First-principles data

Mn2AuZn [P4/mmm], uniaxially strained by +1% along [110] by PBEsol → net magnetic moment μ 0.0 μ_B/atom
TiTaMo2 [Pmmm] by PET-OMAD-S (machine-learned potential) (remark: without LO-TO splitting) → top zone-centre optical mode 288 1/cm
Sc4IrCuAl2 [R-3m], +1% (0001) biaxial strain, out-of-plane dimension fixed by PBE → ⟨dNN⟩ 2.862 Å, smallest first-neighbour distance of scandium 2.836 Å, largest Sc–ligand distance in the first coordination shell 2.911 Å
rutile (TiO2), uniaxially strained by -2% along [001] by HSE06 → calculated Eg^dir 3.365 eV [experiment: unstrained TiO2 (rutile, P42/mnm): smallest direct gap 3.2 eV]
Sn3S2Se [P-3m1] by LDA → Hill-averaged shear modulus GH 35.27 GPa, Hill-averaged Young's modulus 89.19 GPa, elastic constant C11 109.2 GPa, elastic constant C12 32.42 GPa, elastic constant C13 48.95 GPa, elastic constant C33 88.60 GPa
Si3Ge2Sn [Imm2] by PET-MAD-S 1.6 (machine-learned potential) → cell volume per atom 23 Å³/atom
SiSn [P3m1] by PBEsol → θD from the mean sound velocity 319.8 K
Li2CdZnP2 [R3m], +2% (0001) biaxial strain, out-of-plane dimension fixed by HSE06@PBE → calculated bandgap 1.6 eV
Sc2InAlO6 [R3], R3-type order, 46% pairs of dissimilar atoms by MACE-MPA-0+D3(BJ) (machine-learned potential) → heat of formation -3.1 eV/atom
FeCo7 [P4/mmm] by r2SCAN → net magnetic moment μ 1.9 μ_B/atom
PbSeO3, sheet, strained -1.5% along both in-plane axes by PBEsol → conduction band minimum below the vacuum level 2.2 eV
Zn2SSe [R3m] by HSE06 → calculated Eg^dir 2.702 eV
Sc2Pt8GaSb [R3m] by r2SCAN → calculated bandgap 0.0 eV
Sm6Co2In [Immm] by PBE → cell length a 9.530 Å, b-axis lattice constant 9.935 Å, c lattice constant 10.16 Å
Si3CO8 [C2], +1.5% biaxial strain in the (001) plane by PBEsol → cell length a 6.667 Å, b-axis lattice constant 6.659 Å, c lattice constant 6.508 Å, volumetric mass density 2.578 g/cm³, ⟨dNN⟩ 1.522 Å, smallest first-neighbour distance of oxygen 1.384 Å
ZnSiN2 [R3m] by LDA (remark: doubtful) → mean clamped-ion dielectric constant 5.745
PtIrGe2 [Pmc21] by TPSS → calculated bandgap 0.0 eV
L12 MnPt3 [Pm-3m], spins alternating (110) planes by PBEsol → cell volume per atom 15 Å³/atom [experiment: MnPt3 (Pm-3m): volume 14.80 Å³/atom (diffraction)]
VW [Cmmm] by PBE → cell volume per atom 15 Å³/atom
SrHgO2 [Pnma] by HSE06 → calculated bandgap 1.6 eV
W2MoSi6 [C222] by PET-MAD-S 1.6 (machine-learned potential) → heat of formation -0.3 eV/atom
NbSn2O6 [P-3m1] by MACE-MPA-0 (machine-learned potential) (remark: doubtful: it relaxed to a cell whose proportions differ from the given one's by over 8%) → Hill-averaged shear modulus GH 59.67 GPa, Hill-averaged Young's modulus 151.3 GPa, elastic constant C11 250.1 GPa, elastic constant C12 83.15 GPa, elastic constant C13 92.49 GPa, elastic constant C33 92.20 GPa
SnO2 [C2] by PBEsol → cell volume per atom 27 Å³/atom [experiment: SnO2 (P42/mnm): volume 11.92 Å³/atom (diffraction)]
LaNiAl2 [Cmmm] by SevenNet-l3i5 (machine-learned potential) (remark: without LO-TO splitting) → top zone-centre optical mode 347 1/cm
ThCu2Sn2 [P4/nmm], +2% (001) biaxial strain, out-of-plane dimension fixed by PBEsol → calculated bandgap 0.0 eV
CrCuSeTe [P3m1] by PW91 → density of electronic states g(E) within roughly 0.2 eV on either side of the Fermi level 0.229 states/eV per atom, average electron speed at the Fermi level 3.295 10⁵ m/s, spin polarization near EF 66.93 %, maximum atom-resolved spin moment 2.839 μB
Li6SbBi [R-3m], (0001)-plane biaxial strain: -0.5% by PBE → electron band mass 0.33 m_0
Ca4HfN4 [P-1], (100)-plane biaxial strain: +1% by PBEsol → hole effective mass (harmonic mean over directions) 2.233 m_0, ΔE vs. the undeformed cell 1.597 meV per atom, average in-plane normal stress (+ tensile, − compressive) 1.642 GPa
ScLaBiTiO6 [R3] by CHGNet 0.3.0 (machine-learned potential) → elastic constant C44 35.15 GPa, Hill-averaged Poisson ratio 0.337, longitudinal wave speed cL in a polycrystal 4.542 km/s, transverse wave speed cT in a polycrystalline solid 2.254 km/s, θD from the mean sound velocity 316.5 K
Sb2Ga2N3As [Cm] by PBEsol → N(EF) 0.013 states/eV per atom
TiNbSi4 [F222], -2.4% biaxial strain in the (010) plane by PBE → largest Si–ligand distance in the first coordination shell 3.238 Å, perpendicular strain ε⊥ along the (010) normal 0.745 %
LaBiO3 [R3c], uniaxially strained by -1% along [0001] by PBEsol → average lateral strain 0.212 %